Computed values

HSE06 run on DyCuOTe in P4/nmm, no. 129 (remark: 4f levels left out) finished: theoretical energy gap = 2.15 eV
r²SCAN run on MnAgAs in P4/nmm, no. 129 finished: crystal density = 6.84 g/cm³, cohesive energy of the solid = 3.21 eV atom⁻¹
r²SCAN, for the best-conducting or the mean polarisation run on AgSnP2Se6 in C2, no. 5 finished: interband onset energy (interband ε₂ = 1, best-conducting or average polarisation) = 0.65 eV, ħω_p of the lowest plasmon (most conductive polarisation or polarisation average) = 0.57 eV
r²SCAN run on TlAlO2 in Pnma, no. 62 finished: volume = 15.3 Å3/atom [experiment: TlAlO2 (R-3m): volume = 14.90 Å³/atom (diffraction)]